Crystal & Symmetry & System & Method & Remark & Volume [Å³/atom] & observed \\
\hline
HfTiGaC & P-3m1, #164 & - & PET-OMAD-S (machine-learned potential) & - & 14.7 & - \\
Hf₂CrN & R-3m, #166 & - & HSE03 & - & 16.4 & - \\
BaLaCoSe₄ & I4mm, #107 & - & r2SCAN & - & 25.9 & - \\
CaCd₂Sb₂ & P-3m1, #164 & pressurized to 2 GPa & PET-OMAD-S (machine-learned potential) & - & 26.7 & CaCd2Sb2 (P-3m1) at ambient pressure: volume 28.44 Å³/atom (diffraction) \\
Ni₆BSn₂ & Fm-3m, #225 & - & PBEsol & - & 11.8 & - \\
AuCu3 & P63/mmc & - & LDA & - & 12.4 & AuCu3 (Pm-3m): volume 13.08 Å³/atom (diffraction) \\
MgCu₂WO₆ & R3, #146 & - & PBEsol & - & 10.5 & - \\
Sr3Ti2ZrO9 & P-3m1 & +2.4% biaxial strain in the (0001) plane & PET-OMAD-S+D3(BJ) (machine-learned potential) & - & 12.6 & - \\
GeSi7 & Amm2 & - & GFN1-xTB (tight binding) & - & 22.3 & - \\
CrB-type ZrSi & - & - & HSE12s & - & 17.4 & volume 17.49 Å³/atom (diffraction) \\
CdHgZn₂Se₄ & Cm, #8 & - & PET-MAD-S 1.6+D3(BJ) (machine-learned potential) & - & 25.4 & - \\
In₂GaAlAs₂P₂ & Cm, #8 & - & MACE-MPA-0+D3(BJ) (machine-learned potential) & - & 24.2 & - \\
chalcopyrite LiGaSe₂ & - & - & PBEsol & - & 23.0 & LiGaSe2 (Pna21): volume 22.98 Å³/atom (diffraction) \\
CsRbCd₂As₂ & P4mm, #99 & - & PET-MAD-S 1.6 (machine-learned potential) & - & 31.0 & - \\
Li2Se & Fdd2 & - & PET-OMat-S (machine-learned potential) & - & 17.6 & Li2Se (Fm-3m): volume 18.05 Å³/atom (diffraction) \\
BaTa₂P₂ & I4/mmm, #139 & - & SOGGA11 & - & 22.7 & - \\
In₂Ga₂PAs₃ & Pmm2, #25 & - & r2SCAN & - & 24.8 & - \\
ZnAl2GeN4 & Pm & - & optB86b-vdW & - & 11.2 & - \\
CuBi₂VO₆ & C2/m, #12 & - & PBEsol & - & 12.2 & - \\
HP3-SiS₂ & - & (100) biaxial strain, ε = +0.8% & SG4 & - & 21.9 & unstrained SiS2 (I-42d): volume 21.34 Å³/atom (diffraction) \\
Ga₆PAs₄Sb & P3m1, #156 & - & LDA & - & 23.0 & - \\
ScOBr & Imma, #74 & - & rVV10 & - & 21.0 & ScOBr (Pmmn): volume 20.36 Å³/atom (293 K, diffraction) \\
Si₂CN₄ & Aea2, #41 & - & PBEsol & - & 13.4 & - \\
WV₅N₃ & P3m1, #156 & - & vdW-DF2 & - & 11.5 & - \\
γ-InSe & R3m & - & r2SCAN+D3(BJ) & - & 29.6 & - \\
MgCdS2 & R3m & +0.75% biaxial strain in the (0001) plane & PBEsol+D3(BJ) & - & 23.5 & - \\
ZrNb2TaS8 & P3m1 & - & optPBE-vdW & - & 21.2 & - \\
Y₂ZrN₃ & P-3m1, #164 & - & MS-B86bl & - & 13.7 & - \\
CuAgZnSiTe₄ & I-4, #82 & - & SOGGA & - & 27.1 & - \\
Na₂V₂Br₅Cl & Amm2, #38 & - & vdW-DF2 & not the ground state & 31.0 & - \\
rhombohedral Sb & R-3m & - & HSE06 & - & 30.9 & volume 30.14 Å³/atom (diffraction) \\
WInO₄ & Cmmm, #65 & (001) biaxial strain, ε = +1% & HSE06 & - & 12.1 & - \\